First-principles data

Task: estimate the r2SCAN result for Cr2Rh6Pd (C2/m).
Answer: spontaneous magnetization 0.26 T and spin polarisation at the Fermi level 27 %

Q: What does r2SCAN give for monoclinic FeMn₃B₄ (Pm)?
A: The rigidity modulus is 189 GPa, the modulus of elasticity in tension is 446 GPa, the Poisson ratio is 0.18, the mass per unit volume is 6.62 g/cc, the B is 229 GPa and the AU is 0.22.

Task: estimate the r2SCAN result for monoclinic Pd₃Sr₂Ba₂ (C2/m).
Answer: average volume per atom 33.5 Å³ per atom

Q: What does HSE06 give for cubic YRbFr₂Br₆ (Fm3̄m)?
A: The calculated band-gap energy is 5.27 eV.

Q: What does r2SCAN give for monoclinic Rh₆TiZr₅ (C2/m)?
A: The mean Bader charge on zirconium atoms is 1.61 e, the mean Bader charge on titanium atoms is 1.48 e and the mean Bader charge on rhodium atoms is -1.59 e.

Task: estimate the r2SCAN result for rhombohedral Cu₃Na₃As₂ (R3̄m).
Answer: E_form -0.38 eV atom⁻¹

Task: estimate the r2SCAN result for VMnNi6 (P4/mmm).
Answer: V 3d orbital occupancy per atom 3.9, mean energy of the filled vanadium 3d states measured from the Fermi level -2.89 eV, Mn 3d orbital occupancy per atom 5.6, mean energy of the filled manganese 3d states measured from the Fermi level -2.81 eV, Ni 3d orbital occupancy per atom 8.8 and mean energy of the filled nickel 3d states measured from the Fermi level -2.24 eV

Task: estimate the r2SCAN+U result for orthorhombic PuCr₂CuO₈ (Cmmm).
Answer: Cu atomic magnetic moment μ(Cu) -0.85 μ_B, Cr atomic magnetic moment μ(Cr) 1.96 μ_B and Pu atomic magnetic moment μ(Pu) 2.50 μ_B

Task: estimate the r2SCAN+U result for BaSr2CrF8 (P-1).
Answer: mean Bader charge on barium atoms 1.71 e, mean Bader charge on strontium atoms 1.73 e, mean Bader charge on chromium atoms 1.57 e and mean Bader charge on fluorine atoms -0.84 e

Q: What does r2SCAN + spin-orbit coupling give for K3(SeO4)F (I4/mcm)?
A: The spin-orbit-induced spin splitting in the valence band is 0.00 meV, the valence-band spin-splitting constant is 0.00 eV Å, the conduction-electron spin splitting is 0.00 meV and the SOC-induced spin-splitting parameter α (conduction band) is 0.00 eV Å.

Task: estimate the r2SCAN result for triclinic MoSrN₃ (P1).
Answer: mean Bader charge on strontium atoms 1.56 e, mean Bader charge on molybdenum atoms 2.20 e and mean Bader charge on nitrogen atoms -1.25 e

Q: What does r2SCAN give for orthorhombic Sn₇Ru₂Y₃ (Cmmm)?
A: The CIE 1976 lightness is 77, the CIE a* is -1, the colour coordinate b* is 1 and the CIELAB chroma is 1.

Q: What does r2SCAN give for monoclinic YCaLiS₃ (C2/m)?
A: The calculated band-gap energy is 1.92 eV.

Q: What does r2SCAN give for orthorhombic ZrBa₃F₁₀ (Cmcm)?
A: The mean Bader charge on barium atoms is 1.74 e, the mean Bader charge on zirconium atoms is 2.88 e and the mean Bader charge on fluorine atoms is -0.81 e.

Q: What does r2SCAN give for Na3Eu(PO4)2 (C2/m)?
A: The Eu 5d orbital occupancy per atom is 1.1, the occupied Eu 5d band center relative to the valence band maximum is -3.42 eV, the Eu 4f orbital occupancy per atom is 6.2, the occupied Eu 4f band center relative to the valence band maximum is -0.90 eV, the P 3p orbital occupancy per atom is 1.1 and the occupied P 3p band center relative to the valence band maximum is -4.86 eV.

Task: estimate the r2SCAN result for tetragonal IrRhYGe₂ (I4̄m2).
Answer: N(EF) 0.39 per eV per atom

Q: What does r2SCAN give for monoclinic NiSr₇ (C2/c)?
A: The rigidity modulus is 8.0 GPa, the modulus of elasticity in tension is 20.0 GPa, the Poisson ratio is 0.25, the mass per unit volume is 2.81 g/cc, the B is 13.1 GPa and the AU is 0.43.

Task: estimate the r2SCAN+rVV10 result for BaSe3 (P21212).
Answer: Ba 5p orbital occupancy per atom 6.0, occupied Ba 5p band center relative to the valence band maximum -12.89 eV, Se 4p orbital occupancy per atom 4.5 and occupied Se 4p band center relative to the valence band maximum -2.63 eV

Task: estimate the r2SCAN result for orthorhombic Ta₂HfB₄ (Immm).
Answer: Hf 5d orbital occupancy per atom 3.1, mean energy of the filled hafnium 5d states measured from the Fermi level -4.39 eV, Ta 5d orbital occupancy per atom 3.9, mean energy of the filled tantalum 5d states measured from the Fermi level -3.48 eV, B 2p orbital occupancy per atom 2.5 and mean energy of the filled boron 2p states measured from the Fermi level -5.09 eV

Q: What does r2SCAN+rVV10 give for monoclinic Pb₃Na₂Br₈ (C2/m)?
A: The average volume per atom is 33.6 Å³ per atom.

Task: estimate the r2SCAN result for recoil-free γ-ray resonance absorption by antimony-121 in tetragonal Ca₂NaSbO (P4/mmm).
Answer: Sb isomer shift relative to InSb 1.91 mm/s, Sb quadrupole coupling constant -1.68 mm/s, Vzz(Sb) 3.83 ×10²¹ V/m² and electric field gradient asymmetry η at the antimony nucleus 0.00

Q: What does r2SCAN give for tetragonal Ga₃ZnPt₄Ca₂ (P4̄m2)?
A: The Vzz(Ca) is 1.49 ×10²¹ V/m², the electric field gradient asymmetry η at the calcium nucleus is 0.22, the abs(CQ) for Ca is 1.47 MHz, the highest Ca NQR frequency is 0.314 MHz, the Vzz(Zn) is -0.07 ×10²¹ V/m² and the electric field gradient asymmetry η at the zinc nucleus is 0.00.

Task: estimate the r2SCAN result for tetragonal NiMgBN (P4/nmm).
Answer: imaginary part of the interband dielectric function at 3 eV 8.5 and imaginary part of the interband dielectric function at 5 eV 6.1

Task: estimate the r2SCAN result for monoclinic Ga₈Ag₃Mg₂ (C2/m).
Answer: real part of the relative permittivity at 633 nm -20 and imaginary part of the relative permittivity at 633 nm 30

Task: estimate the r2SCAN result for monoclinic indium niobate (InNbO₄) (C2/m).
Answer: bulk-to-shear modulus ratio 3.57, speed of sound (longitudinal) 6.57 km s⁻¹, speed of sound (transverse waves) 2.97 km s⁻¹, average speed of sound 3.34 km s⁻¹, θD 410 K and κL,min 1.2 W/(m K)

Q: What does r2SCAN give for tetragonal PdFe₂Hf₃ (P4/mmm)?
A: The average interband contribution to Im(ε) in the 800–2500 nm range is 24.

Q: What does r2SCAN give for the 121Sb Mössbauer spectrum of Pt9ZnSb2 (P4/mmm)?
A: The Sb isomer shift relative to InSb is 0.61 mm/s, the Sb quadrupole coupling constant is -0.87 mm/s, the Vzz(Sb) is 1.98 ×10²¹ V/m² and the electric field gradient asymmetry η at the antimony nucleus is 0.00.

Q: What does r2SCAN give for monoclinic ZrLiNaSe₃ (P2₁/m)?
A: The average volume per atom is 23.8 Å³ per atom.

Task: estimate the r2SCAN result for tetragonal SnNi₉Sc₂ (P4/mmm).
Answer: average volume per atom 12.4 Å³ per atom

Task: estimate the r2SCAN result for orthorhombic Zn₃PdSr (Cmcm).
Answer: E_form -0.40 eV atom⁻¹

Q: What does r2SCAN give for tetragonal Pt₄Sr₂Ge₃As (P4̄m2)?
A: The imaginary part of the interband dielectric function at 0.5 eV is 60, the imaginary part of the interband dielectric function at 0.75 eV is 43, the imaginary part of the interband dielectric function at 1 eV is 32, the imaginary part of the interband dielectric function at 1.25 eV is 28, the imaginary part of the interband dielectric function at 1.5 eV is 21 and the imaginary part of the interband dielectric function at 2 eV is 13.

Task: estimate the r2SCAN + spin-orbit coupling result for rhombohedral cesium iodate (CsIO₃) (R3m).
Answer: r²SCAN energy gap with spin-orbit interaction 3.31 eV
Measurements on it find a band gap of 4.2 eV (powder).